Ca3C3Se (space group P-6m2) was studied in HSE06, where its calculated least direct gap equals 2.77 eV and its calculated band gap with spin-orbit coupling equals 1.89 eV.
Within HSE06, Sr2BiAlO6 (space group P2_1/c) is found to have a calculated least direct gap of 2.47 eV and a calculated band gap with spin-orbit coupling of 2.51 eV.
SrSmInSeS3 (space group Pnma) was studied in HSE06 (remark: 4f levels left out), where its calculated least direct gap equals 2.54 eV and its calculated band gap with spin-orbit coupling equals 2.35 eV.
Within r2SCAN, CsPaO3 (space group Fd-3m) is found to have a calculated least direct gap of 3.32 eV.
Within HSE06, CuGaSnS4 (space group I-4) is found to have a calculated least direct gap of 1.79 eV and a density of 4.10 g/cm³.
Within HSE06, GaSiO3 (space group P-31m) is found to have a calculated least direct gap of 5.44 eV.
Y2Ni2O7 (space group Fd-3m) was studied in B3LYP, where its calculated least direct gap equals 2.14 eV, its density equals 5.63 g/cm³ and its energy above competing phases equals 82 meV/atom.
Within r2SCAN+rVV10, YInSe2 (space group R-3m) is found to have a calculated least direct gap of 1.86 eV.
antiperovskite Sr3BiN was studied in HSE06, where its calculated least direct gap equals 0.94 eV and its calculated band gap with spin-orbit coupling equals 0.60 eV. In experiments on it, the optical gap is 0.89 eV (at an unstated temperature, by diffuse reflectance, on a powder) and the band gap is 0.89 eV (powder, diffuse reflectance).
Within HSE06, pure-silica chabazite (silicon(IV) oxide) (space group R-3m) is found to have a calculated least direct gap of 7.56 eV. Measurements on SiO2 (P42/mnm) find an optical gap of 8.75 eV (single crystal, 290 K, optical absorption threshold).
W3SeS5 (space group Cmc2_1) was studied in HSE06+D3, where its calculated least direct gap equals 1.74 eV, its calculated band gap with spin-orbit coupling equals 1.17 eV, its density equals 8.52 g/cm³ and its energy above competing phases equals 1 meV/atom.
SrSiO3 (strontium metasilicate) (space group Cmcm) was studied in HSE06, where its calculated least direct gap equals 6.44 eV.
Within HSE06, WFeAl2Si2 (space group F222) is found to have a calculated least direct gap of 1.59 eV and a calculated band gap with spin-orbit coupling of 1.36 eV.
TlBeAlO4 (space group Pnma) was studied in HSE06, where its calculated least direct gap equals 2.84 eV and its calculated band gap with spin-orbit coupling equals 2.84 eV.
Within HSE06, perovskite dysprosium orthogallate (remark: 4f levels left out) is found to have a calculated least direct gap of 5.74 eV and a calculated band gap with spin-orbit coupling of 5.72 eV.
Li3Sb(OH)6Cl2 (space group P6_3mc) was studied in HSE06, where its calculated least direct gap equals 4.86 eV.
Sn3Sb2SeI4 (space group R3m) was studied in HSE06, where its calculated least direct gap equals 0.68 eV.
Rb4MgCl6 (space group R-3c) was studied in HSE06, where its calculated least direct gap equals 6.26 eV.
Ra3Mo2O9 (space group R-3c) was studied in HSE06, where its calculated least direct gap equals 4.36 eV, its density equals 7.65 g/cm³ and its energy above competing phases equals -12 meV/atom.
zeta-divanadium pentoxide (space group C2/m) was studied in HSE06, where its calculated least direct gap equals 3.17 eV. Measurements on V2O5 (Pmmn) find a smallest direct gap of 2.3 eV (powder, diffuse reflectance).
monoclinic double perovskite strontium yttrium niobate was studied in PBEsol, where its calculated least direct gap equals 3.42 eV. As measured, Sr2YNbO6 (P21/c) has a band gap of 3.9 eV (powder, diffuse reflectance).
Within HSE06, SrTiSiO5 (space group P2_1/c) is found to have a calculated least direct gap of 4.77 eV, a calculated band gap with spin-orbit coupling of 4.71 eV, a density of 4.15 g/cm³ and an energy above competing phases of 5 meV/atom.
Within HSE06, InMoF6 (space group R-3) is found to have a calculated least direct gap of 3.52 eV, a calculated band gap with spin-orbit coupling of 3.47 eV, a density of 4.28 g/cm³ and an energy above competing phases of 8 meV/atom.
orthorhombic dicalcium stannide was studied in r2SCANh, where its calculated least direct gap equals 0.62 eV, its calculated band gap with spin-orbit coupling equals 0.60 eV, its density equals 3.45 g/cm³ and its energy above competing phases equals -65 meV/atom. Measurements on it find a band gap of 0.9 eV (298 K, from conductivity slope or optical absorption edge, not stated which), a band gap of 0.9 eV (PbCl2 type) and a density of 3.47 g/cm³ (single crystal, 273 K).